Formula & Symmetry & Case & Theory & Remark & Result & measured \\
\hline
Mg3 S1 Se2 & Imm2, No. 44 & - & DFT-PBEsol & - & energy of formation -1.28 eV per atom & - \\
ordered Mg$_{0.5}$Cd$_{0.5}$SnO$_2$ & Amm2, No. 38 & - & DFT-PBE & - & volume 15.7 Å³ per atom & - \\
Ti1 Zn2 & Fd-3m, No. 227 & started as Fd-3m & DFT-PBEsol & - & volume 14.5 Å³ per atom & Ti1 Zn2 (P63/mmc): volume = 15.19 Å³/atom (diffraction) \\
Al2 Ni2 Ti1 W1 & Imm2, No. 44 & - & MACE-MPA-0 (machine-learned potential) & - & shear modulus (Hill average) 99.40 GPa; Young's modulus (Hill average) 256.5 GPa & - \\
ordered Hf$_{0.5}$Zr$_{0.5}$O$_2$ & P-4m2, No. 115 & -1.5% biaxial strain in the (001) plane & PET-MAD-S 1.6 (machine-learned potential) & - & energy relative to the unstrained cell 9.461 meV/atom; mean in-plane stress, positive in tension -9.207 GPa & - \\
beta-Ge3N4 & P63/m & started as P63/m & DFT-PBE & - & volume 12.7 Å³ per atom & - \\
Bi1 Sb1 Se1 Te2 & - & two-dimensional structure, +3% biaxial strain in its plane & DFT-PBEsol & - & mean distance to the nearest neighbour 3.024 Å; height between the outermost atoms 6.886 Å; shortest distance from Te to its first shell of neighbours 3.003 Å; longest distance from Te to its first shell of neighbours 3.047 Å & - \\
Co2 Cu3 & R-3m, No. 166 & +0.5% biaxial strain in the (0001) plane & DFT-PBE & - & strain normal to the (0001) plane -0.304 % & - \\
S1 Se1 W1 & P-3m1, No. 164 & - & GFN1-xTB (tight binding) & - & lowest optical phonon at the zone centre (negative if imaginary) 22.88 cm⁻¹ & - \\
O5 Sn1 W1 & Pmn2$_1$, No. 31 & - & DFT-PBEsol & - & calculated band gap 0.78 eV & - \\
CdBr$_2$ (cadmium bromide) & - & two-dimensional structure, +1.5% biaxial strain in its plane & DFT-PBE & - & electron affinity 4.17 eV & - \\
SiS2 & - & sheet, on the lattice of GeS2 & HSEsol & - & ionization potential 6.57 eV & - \\
Mg2 Ni1 & I4/mcm, No. 140 & at 20 GPa & MACE-MPA-0 (machine-learned potential) & - & volume 14.1 Å³ per atom & Mg2 Ni1 (P6222) at ambient pressure: volume = 17.17 Å³/atom (diffraction) \\
ordered Hf$_{0.75}$Zr$_{0.25}$O$_2$ & Pmm2, No. 25 & +1% uniaxial strain along [010] & DFT-PBE & - & calculated smallest direct gap 4.455 eV & - \\
rock-salt manganese telluride & Fm-3m, No. 225 & on the lattice of CrTe & DFT-PBEsol & - & density of states within about 0.2 eV of the Fermi level 0.691 states/eV per atom; mean Fermi velocity 5.442 10⁵ m/s; spin polarisation near the Fermi level -29.99 %; largest spin moment on one atom 4.017 μB & MnTe (P63/mmc): ordered moment = 4.62 μB (for Mn, at 2 K, by neutron diffraction, on a single crystal) \\
B2 nickel monoaluminide & - & +3.6% uniaxial strain along [001] & EAM (force field) & - & energy relative to the unstrained cell 2.611 meV/atom; uniaxial stress, positive in tension 2.013 GPa & - \\
SnGeSb4Te8 & - & sheet, -0.8% uniaxial strain in its plane, at right angles to a shortest lattice vector & DFT-HSE06 & doubtful & ionization potential 5.30 eV & - \\
CuAu-ordered GaAs$_{0.5}$P$_{0.5}$ & P-4m2, No. 115 & -1.5% biaxial strain in the (001) plane & PBE+D3(BJ) & - & hole mass (harmonic mean over directions) 0.141 m_e; energy relative to the unstrained cell 4.734 meV/atom; mean in-plane stress, positive in tension -2.014 GPa & - \\
Hf1 O6 Sn1 Sr2 & P4/mmm, No. 123 & started as P4/mmm & DFT-r2SCAN & - & calculated smallest direct gap 3.884 eV & - \\
SnGeTe2 & - & sheet, +4% biaxial strain in its plane & revPBE & doubtful & ionization potential 4.46 eV & - \\
Cu4 Na2 S3 & C2/m, No. 12 & -1.2% biaxial strain in the (010) plane & DFT-HSE06 & - & calculated band gap 0.91 eV & - \\
ZrBr4 & P2/c & - & DFT (LDA) & doubtful: the pseudopotential, basis or grid may have caused an error & mean electron mass 2.57 electron masses & - \\
Al3 O6 Sc1 & Cm, No. 8 & - & DFT-HSE06 & - & calculated band gap 6.22 eV & - \\
Co2PdNi & R-3m & -3% biaxial strain in the (0001) plane & MACE-MPA-0 (machine-learned potential) & - & energy relative to the unstrained cell 30.36 meV/atom; mean in-plane stress, positive in tension -14.12 GPa & - \\
zinc-blende copper(I) chloride & F-43m, No. 216 & - & GFN1-xTB (tight binding) & - & volume 20.9 Å³ per atom & volume = 19.90 Å³/atom (diffraction) \\
Ba2YNbO6 & Fm-3m & - & HSE06@PBE & - & calculated band gap 4.83 eV & band gap = 3.8 eV (powder, diffuse reflectance) \\
zinc-blende Si$_{0.5}$Ge$_{0.5}$ & F-43m, No. 216 & - & DFT-r2SCAN & - & volume 21.5 Å³ per atom & - \\
Ge1 O8 Si2 W1 & P3m1, No. 156 & - & DFT-PBEsol & - & calculated smallest direct gap 2.504 eV & - \\
ordered InTe$_{0.5}$Se$_{0.5}$ & - & two-dimensional structure & PET-MAD-S 1.6 (machine-learned potential) & - & mean in-plane Young's modulus of the sheet 45.48 N/m & - \\
Hf1 Pb3 Se9 Zr2 & P3m1, No. 156 & - & AM05 & doubtful: the gap is so narrow that the bands may be crossed or inverted & calculated smallest direct gap 0.272 eV & - \\
w-boron nitride & - & - & PBE+D3 & - & calculated smallest direct gap 8.238 eV & BN (hexagonal (h-BN), P63/mmc): smallest direct gap = 6.45 eV (film, doped, 300 K, photocurrent excitation spectroscopy) \\
TlIn2P3 & P3m1 & +4.5% uniaxial strain along [1-100], other dimensions held & DFT-PBEsol & without LO-TO splitting & top optical phonon 307 cm⁻¹ & - \\